DFT-r2SCAN run on cubic AgIn (Pm-3m, cubic) finished: density of states within about 0.2 eV of the Fermi level = 0.370 states/eV per atom, mean Fermi velocity = 12.46 10⁵ m/s
DFT-PBEsol run on Cs2HgS2 (Pbam) finished: electron effective mass = 0.54 m_e
WC run on HfGeO4 (P-4m2), at 5 GPa finished: calculated band gap = 1.2 eV
DFT (LDA) run on tetragonal NiMn (P4/mmm, tetragonal) (remark: doubtful: the run may have ended in a false, metastable or unconverged electronic or spin state) finished: volume = 10 Å³/atom [lab value: volume = 11.89 Å³/atom (diffraction)]
GLLB-SC run on cadmium germanium phosphide chalcopyrite finished: calculated smallest direct gap = 1.578 eV [lab value: band gap = 1.8 eV]
DFT (LDA) run on stannite Cu2MnSnS4 (I-42m), +1.5% biaxial strain in the (001) plane finished: density of states within about 0.2 eV of the Fermi level = 0.208 states/eV per atom, spin polarisation near the Fermi level = 28.47 %, largest spin moment on one atom = 3.881 μB [lab value: unstrained Cu2MnSnS4 (I-42m): ordered moment = 4.28 μB (single crystal, for Mn, 2 K, single-crystal neutron diffraction)]
PBE+D3(BJ) run on rhombohedral bismuth telluride (R-3m, rhombohedral) finished: formation energy = -0.2 eV/atom [lab value: formation enthalpy = -0.1642 eV/atom (powder, 298 K, EMF of concentration cells)]
DFT-PBE run on SnCdSe2, freestanding sheet (remark: doubtful) finished: electron affinity = 4.1 eV